Simulation summary

We ran r2SCAN on CaLaCd₂ intermetallic [No. 225] and found that its average volume per atom is 29 Å³ per atom.
As measured, AlCuS2 (I-42d) has a volume of 18.57 Å³/atom (diffraction). When chalcopyrite AlCuS₂ is calculated with HSE06, the average volume per atom is 19 Å³ per atom.